Computed values

| Crystal | Symmetry | Case | experimental value | Theory | Remark | Result |
|---|---|---|---|---|---|---|
| Au3Mg | I4/mmm | ε_[001] = -1%, uniaxial | - | MACE-MPA-0 (machine-learned potential) | - | energy relative to the unstrained structure 0.299 meV atom⁻¹; uniaxial stress σ (positive in tension) -0.519 GPa |
| titanium monoselenide | Pnma | - | - | LAK | - | reflectance R at λ = 589 nm 47.20 %; refractive index at 589 nm 2.931; optical constant k at λ = 589 nm 2.599; refractive index at 193 nm 2.169; optical constant k at λ = 193 nm 2.080 |
| yttrium niobate | P-4m2 | - | YNbO4 (C2/c): optical gap 4.3 eV (luminescence excitation spectrum) | B1WC | - | calculated band gap E_g 3.01 eV |
| La2BiAs | P4/mmm | under an applied pressure of 2 GPa | - | PET-MAD-S 1.6 (machine-learned potential) | - | V/N 31.6 Å^3/atom |
| HfV3O8 | C2/m | - | - | LDA | - | density of states within about 0.4 eV of the Fermi energy 0.595 states/eV per atom; spin polarization ratio near the Fermi energy 78.84 %; largest local magnetic moment (spin contribution) 0.988 μ_B |
| double perovskite Cs2CuBiCl6 | Fm-3m | - | - | PBEsol | - | elastic Debye temperature θ_D 174.9 K; elastic modulus C11 51.33 GPa; elastic modulus C12 24.80 GPa; elastic modulus C13 30.12 GPa; elastic modulus C33 46.30 GPa; elastic modulus C44 13.25 GPa |
| α-tin | Fd-3m | shear strain of +4.5% between the [001] and [110] directions | unstrained Sn (α (gray tin), Fd-3m): band gap 0.0 eV (zero-gap) | HSE06 | - | calculated band gap E_g 0.00 eV |
| Sc3NiZn2 | P4/mmm | - | - | r2SCAN-L | - | formation energy per atom -0.42 eV/atom |
| Mn4AuAl5 | P4/mmm | - | - | PET-OMat-S (machine-learned potential) | - | V/N 13.9 Å^3/atom |
| LaBi2O4Cl | P4/mmm | ε_biax = +1% in the (001) plane | - | PBEsol+D3(BJ)-ATM | - | V/N 17.1 Å^3/atom |
| La2Ni4RhB4 | Fmmm | - | - | MACE-MPA-0 (machine-learned potential) | doubtful: it relaxed to a cell whose proportions differ from the given one's by over 8%; without LO-TO splitting | highest Γ-point phonon frequency 573 cm-1 |
| PbH3Br | Cmc21 | under an applied pressure of 7.5 GPa | - | r2SCAN+D3(BJ) | - | electron band mass 0.27 m_e |
| NiCo3B2 | Fmm2 | - | - | SOGGA | - | density of states within about 0.2 eV of the Fermi energy 1.237 states/eV per atom; spin polarization ratio near the Fermi energy -54.68 %; largest local magnetic moment (spin contribution) 0.882 μ_B |
| UHg2 | P6/mmm | ε_biax = +2.4% in the (0001) plane | unstrained UHg2 (P6/mmm): volume 23.00 Å³/atom (diffraction) | MACE-MPA-0 (machine-learned potential) | - | V/N 23.9 Å^3/atom |
| Ta3NbO10 | Cm | at 4 GPa | - | vdW-DF | - | calculated band gap E_g 1.83 eV |
| FeGe2 | I4/mcm | - | band gap 0 eV (metallic, no gap) | LAK | - | calculated band gap E_g 0.00 eV |
| SnHg2Zn3Te6 | C2 | - | - | HSE06 | - | density of states within about 0.4 eV of the Fermi energy 0.184 states/eV per atom |
| Hf2VCr2N5 | R3m | - | - | PBEsol | doubtful | V/N 9.6 Å^3/atom |
| PtTa2S2Se4 | P3m1 | - | - | optB88-vdW | - | density of states within about 0.2 eV of the Fermi energy 0.737 states/eV per atom |
| CoPd | R-3m | under an applied pressure of 10 GPa | CoPd (alloy, Fm-3m) at ambient pressure: ordered moment 2 μB (for Co, neutron diffuse scattering) | PBEsol | - | density of states within about 0.2 eV of the Fermi energy 1.023 states/eV per atom; Fermi velocity averaged over the Fermi surface 3.723 10⁵ m/s; spin polarization ratio near the Fermi energy -72.69 %; largest local magnetic moment (spin contribution) 1.823 μ_B |
| MnFe2Pd2Ni7 | Pmm2 | - | - | MACE-MPA-0 (machine-learned potential) | - | formation energy per atom -0.08 eV/atom |
| Sc4As3S | Cmmm | - | - | r2SCAN | - | formation energy per atom -1.78 eV/atom |
| FeGa12 | Im-3 | - | - | PBEsol | - | V/N 15.9 Å^3/atom |
| Cu3CS4 | I-42m | - | - | PET-OMat-S (machine-learned potential) | - | V/N 15.6 Å^3/atom |